DFT results

Compound	Space group	Case	Theory	Remark	Calculated band gap [eV]	observed
BaCa2As2	P-3m1, trigonal	-	hybrid DFT (HSE06)	-	2.04	-
CuNbF6	R-3	-	hybrid DFT (HSE06)	-	1.91	-
MgZn2Te3	Cc, monoclinic	-	G0W0 with spin-orbit coupling	-	2.75	-
T2-MgAl2C2	P-3m1, trigonal	-	DFT (r2SCAN)	-	2.12	-
BaSr4O5	C2/m, monoclinic	-	hybrid DFT (HSE06)	-	4.39	-
Ta3BeB3	Imm2, orthorhombic	-	DFT (r2SCAN)	-	0.00	-
Pb5Bi2S8	Cmcm, orthorhombic	-	hybrid DFT (HSE06)	-	0.96	-
Cd3AsI3	Pm, monoclinic	-	hybrid DFT (HSE06)	-	1.85	-
CaMn3Ti4O12	Im-3, cubic	-	DFT (r2SCAN)	-	0.63	-
Sr8Fe3N8	C2/m, monoclinic	-	DFT (r2SCAN)	-	0.00	-
Ba2ScSbO6	Fm-3m, cubic	-	r2SCAN+rVV10	-	4.28	band gap = 4.2 eV (powder, diffuse reflectance)
Ca3Mo2O7	Cmc2_1, orthorhombic	-	DFT (r2SCAN)	-	0.45	-
ZnHfN2	P3m1, trigonal	-	hybrid DFT (HSE06)	-	3.36	-
PbSiO4	I-4, tetragonal	-	DFT (r2SCAN)	-	2.33	-
Ti2SbP	P63/mmc	-	DFT (r2SCAN)	-	0.00	-
K3VO4	Pnma	no spin	r2SCAN+U	-	4.45	-
Li2B2Se5	C2/c	-	hybrid DFT (HSE06)	-	2.49	-
Mg2Si5N8	Pmn2_1, orthorhombic	-	hybrid DFT (HSE06)	-	4.97	-
Ba4SbAsO	I4mm	-	hybrid DFT (HSE06)	-	1.23	-
suanite (magnesium pyroborate)	-	-	hybrid DFT (HSE06)	-	7.21	-
half-Heusler ErPdSb	-	-	hybrid DFT (HSE06)	4f levels left out	0.43	band gap = 0.28 eV (polycrystal, Arrhenius slope of high-temperature resistivity)
Ba4GaSbO8	Cmmm, orthorhombic	-	hybrid DFT (HSE06)	-	4.31	-
Bi3AsTe3	P2_1/m, monoclinic	-	hybrid DFT (HSE06)	without spin-orbit coupling	0.38	-
MgHgTe2	I-42d, tetragonal	-	DFT (r2SCAN)	-	1.24	-